formula & space group & system & theory & remark & result & observed \\
\hline
FeBi & Cmcm & - & LDA & not the ground state & magnetic moment 0.0 μB/atom & - \\
Ba2BiNbO6 & P4/mmm & at 6 GPa & PBE & - & volume 15 Å³/atom & - \\
trigonal Al$_{4}$BN$_{6}$Y & P3m1, #156 & - & SevenNet-0 (machine-learned potential) & - & volume 11 Å³/atom & - \\
HfSnO4 & P-4m2 & - & PBEsol & - & formation energy -2.6 eV/atom & - \\
Heusler Co$_{2}$MnTi & Fm$\bar{3}$m, #225 & - & r²SCAN & doubtful & elastic Debye temperature 518.9 K & - \\
W2Se3Te & - & sheet & r²SCAN & - & theoretical smallest direct gap 1.521 eV & - \\
D022 VPt3 & I4/mmm & - & SCAN & - & density of states within about 0.2 eV of the Fermi level 0.774 states/eV per atom; mean Fermi velocity 3.927 10⁵ m/s; spin polarisation near the Fermi level 33.80 %; largest spin moment on one atom 1.183 μB & VPt3 (phase not stated): ordered moment = 1 μB (for V, 1.7 K, atomically ordered) \\
SrHfO3 & Pnma & - & PBEsol & - & longest distance from O to its first shell of neighbours 2.080 Å & - \\
Ni3Sn2Sb2 & C2/m & - & PBE & - & lowest optical phonon at the zone centre (negative if imaginary) 84.70 cm⁻¹ & - \\
monoclinic GaInO$_{3}$ & C2/m, #12 & - & LDA & - & electron effective mass 0.19 m_e & - \\
MgZn2S2Se & Imm2 & - & HSE06@PBE & - & theoretical smallest direct gap 3.184 eV & - \\
tetragonal NbO$_{5}$W & I4mm, #107 & - & LDA & - & density of states within about 0.2 eV of the Fermi level 0.273 states/eV per atom & - \\
orthorhombic LiO$_{6}$RbTa$_{2}$ & Pmm2, #25 & -1% uniaxial strain along [100] & PBEsol & doubtful & hole mass (harmonic mean over directions) 1.700 m_e & - \\
anatase-type zirconia & - & - & PBEsol & - & theoretical band gap 3.9 eV & ZrO2 (phase not stated): band gap = 5.8 eV (gate oxide) \\
cubic cobalt (Co) & Fm$\bar{3}$m, #225 & - & PBE & - & elastic Debye temperature 502.5 K & Debye temperature = 410 K (cubic) \\
orthorhombic AlGaNP & Pmm2, #25 & -2% biaxial strain in the (001) plane & SevenNet-l3i5 (machine-learned potential) & - & energy relative to the unstrained cell 3.612 meV/atom; mean in-plane stress, positive in tension -1.939 GPa & - \\
orthorhombic Fe$_{2}$MnNi$_{9}$ & Cmmm, #65 & -1% biaxial strain in the (001) plane & PBEsol & - & volume 11 Å³/atom & - \\
rhombohedral As$_{2}$NaSn$_{2}$ & R$\bar{3}$m, #166 & at 2 GPa & PBEsol & - & lattice constant a 3.961 Å; lattice constant c 26.79 Å; density 5.615 g/cm³; mean distance to the nearest neighbour 2.733 Å; shortest distance from Na to its first shell of neighbours 2.995 Å; longest distance from Na to its first shell of neighbours 2.995 Å & As2NaSn2 (rhombohedral layered Zintl phase, R-3m) at ambient pressure: a = 4, c = 27.562 Å (hexagonal setting, powder XRD) \\
tetragonal AgOsTaZn & P4mm, #99 & at 8 GPa & PET-OMAD-S (machine-learned potential) & - & volume 15 Å³/atom & - \\
monoclinic BiSbTe$_{3}$ & Cm, #8 & - & PBE+D3(BJ) & - & volume 32 Å³/atom & - \\
tetragonal GeS$_{2}$Sc$_{2}$Te$_{2}$ & I$\bar{4}$m2, #119 & - & r²SCAN & - & volume 25 Å³/atom & - \\
tetragonal Cl$_{2}$CuNa & P4/mmm, #123 & - & PET-OMat-S (machine-learned potential) & - & formation energy -1.1 eV/atom & - \\
hexagonal GaN$_{8}$Y$_{7}$ & P$\bar{6}$m2, #187 & - & PBEsol & - & electron effective mass 0.47 m_e & - \\
tetragonal CsLaO$_{7}$Sb$_{2}$ & P4/mmm, #123 & - & PBEsol & doubtful: it includes the strain energy of another functional's geometry & formation energy -1.9 eV/atom & - \\
trigonal C$_{7}$Ge$_{5}$ & P3m1, #156 & - & PET-OMAD-S (machine-learned potential) & - & elastic constant C11 301.8 GPa; elastic constant C12 108.3 GPa; elastic constant C13 8.69 GPa; elastic constant C33 150.7 GPa; elastic constant C44 -57.85 GPa & - \\
orthorhombic N$_{2}$TaW & Pmm2, #25 & +0.5% biaxial strain in the (010) plane & PBEsol & - & volume 10 Å³/atom & - \\
tetragonal Al$_{4}$PtRh & P4/mmm, #123 & +4.5% uniaxial strain along [100] & RPBE & - & theoretical band gap 0.0 eV & - \\
AlGaIn2O6 & P-6m2 & -1% biaxial strain in the (11-20) plane & LDA & - & volume 11 Å³/atom & - \\
Cd3Zn3TeS2Se3 & P31m & - & PET-OMat-S (machine-learned potential) & - & bulk modulus 50 GPa & - \\
orthorhombic GeSi & Pmma, #51 & +3% biaxial strain in the (010) plane, other dimensions held & PBEsol & - & lowest optical phonon at the zone centre (negative if imaginary) 102.4 cm⁻¹ & - \\
B2 NiAl & Pm-3m & -1% biaxial strain in the (110) plane & PBE & - & volume 12 Å³/atom & unstrained NiAl (Pm-3m): volume = 11.96 Å³/atom (diffraction) \\
trigonal MoS$_{3}$Se$_{5}$W$_{3}$ & P3m1, #156 & -3% uniaxial strain along [11-20] & PBE+D3(BJ) & - & theoretical smallest direct gap 1.406 eV & - \\